First-principles data

1. rock-salt sodium fluoride [Fm-3m, No. 225]: r2SCAN+rVV10 static permittivity 4 [experiment: static permittivity 5.22 (NaCl structure, 350 K)]
2. RbTiO(AsO4) [Pna21]: HSE06 hybrid DFT static permittivity 16
3. fluorite-type strontium dichloride [Fm-3m, No. 225]: HSEsol static permittivity 7 [experiment: static permittivity 9.19 (298 K)]
4. triclinic LiAl(PO4)(OH) [P-1, No. 2]: BLYP static permittivity 8
5. orthorhombic BaGd2ZnO5 [Pnma, No. 62]: DFT (PBE) static permittivity 27 [experiment: static permittivity 17.2 (ceramic, at 9.8 GHz)]
6. cubic strontium difluoride [Fm-3m, No. 225]: B3LYP static permittivity 7 [experiment: static permittivity 6.46 (at 300 K, by the method of substitution, on single crystals)]
7. double perovskite barium magnesium tungstate [Fm-3m, No. 225]: B3LYP static permittivity 25 [experiment: static permittivity 19 (complex perovskite, at microwave frequency)]
8. monoclinic nickel tungsten oxide [P2/c, No. 13]: HSEsol static permittivity 14 [experiment: static permittivity 19.7 (298 K, eps33, at 5-500 kHz)]
9. zinc-blende silver monoiodide: revPBE+D3 static permittivity 7 [experiment: static permittivity 10 (sphalerite)]
10. tetragonal gadolinium copper oxide [I4/mmm, No. 139]: PBEsol+U (remark: on the crystal relaxed again in that, with a U of 7 eV on Cu) static permittivity 22 [experiment: static permittivity 13.5 (single crystal, in the basal plane, 300 K, infrared reflectance)]
11. rhombohedral Sb2Te3 [R-3m]: r2SCAN+D4 static permittivity 154 [experiment: static permittivity 168 (trigonal, in the basal plane)]
12. Sr3Ga3TaSi2O14 [P321]: r2SCAN+D3 static permittivity 14 [experiment: static permittivity 11.8 (langasite type, single crystal, along a, 298 K)]
13. CsCl-type CsI [Pm-3m]: HSEsol static permittivity 8 [experiment: static permittivity 6.34 (CsCl structure, 75 K)]
14. Co4Nb2O9 [P-3c1]: r2SCAN+U, with HSE06's ε∞ static permittivity 18 [experiment: static permittivity 11 (ceramic, microwave frequency)]
15. orthorhombic cobalt(II) niobate [Pbcn, No. 60]: revPBE static permittivity 34 [experiment: static permittivity 22 (ceramic, at 6.7 GHz)]
16. orthorhombic barium nickel tetrafluoride [Cmc21, No. 36]: r2SCAN+rVV10, with HSE06's ε∞ static permittivity 9